With DFT (LDA), we obtain for Ta2O5 (Pbam) a cell length a of 5.638 angstrom, a length of lattice vector b of 11.71 angstrom, a unit cell dimension c of 3.533 angstrom, a calculated density of 6.292 g/cm3, a mean NN distance of 1.857 angstrom and a d_min(Ta–any atom) of 1.816 angstrom. As measured, Ta2O5 (rhombic) has a density of 8.2 g/cm³.

With DFT-PBE, we obtain for CSi3 (P-4m2) (at 9 GPa) a cell length a of 3.361 angstrom, a unit cell dimension c of 4.939 angstrom, a calculated density of 2.865 g/cm3, a mean NN distance of 2.021 angstrom, a min. Si–1NN distance of 1.946 angstrom and a largest Si–ligand distance in the first coordination shell of 2.244 angstrom.

With DFT-PBE, we obtain for AuSbS2 (C2/m) (at 2 GPa) a cell length a of 6.955 angstrom, a length of lattice vector b of 3.854 angstrom, a unit cell dimension c of 7.348 angstrom, a calculated density of 7.534 g/cm3, a mean NN distance of 2.619 angstrom and a min. S–1NN distance of 2.566 angstrom.

With PBE+D3(BJ), we obtain for TaMoS2Se2 (P-6m2) a cell length a of 3.289 angstrom, a unit cell dimension c of 12.31 angstrom, a calculated density of 7.183 g/cm3 and a mean NN distance of 2.496 angstrom.

Calculations on NbAs (I41md) with DFT-PBEsol yield a cell length a of 3.440 angstrom, a unit cell dimension c of 11.60 angstrom, a calculated density of 8.124 g/cm3, a mean NN distance of 2.603 angstrom, a min. Nb–1NN distance of 2.603 angstrom and a largest Nb–ligand distance in the first coordination shell of 2.609 angstrom. When it is measured, a = 3.45, c = 11.671 Å (single crystal, 295 K, single-crystal X-ray diffraction) and the density is 7.93 g/cm³ (tetragonal).

With PBE+D3(BJ), we obtain for VNbSe4 (P-6m2) (+1.6% isotropic strain within the (0001) plane) a cell length a of 3.417 angstrom, a unit cell dimension c of 12.30 angstrom, a calculated density of 6.137 g/cm3, a mean NN distance of 2.553 angstrom, a min. Nb–1NN distance of 2.591 angstrom and a largest Nb–ligand distance in the first coordination shell of 2.591 angstrom.

With DFT-PBE, we obtain for CuPt-ordered In0.5Ga0.5Sb (ε_[0001] = +2%, uniaxial) a cell length a of 4.527 angstrom, a unit cell dimension c of 22.76 angstrom, a calculated density of 5.278 g/cm3, a mean NN distance of 2.758 angstrom, a min. Sb–1NN distance of 2.722 angstrom and a largest Sb–ligand distance in the first coordination shell of 2.900 angstrom.

Calculations on HfTi4N5 (R-3m) with DFT-PBEsol yield a cell length a of 3.025 angstrom, a unit cell dimension c of 36.85 angstrom, a calculated density of 7.505 g/cm3, a mean NN distance of 2.127 angstrom, a min. Ti–1NN distance of 2.113 angstrom and a largest Ti–ligand distance in the first coordination shell of 2.134 angstrom.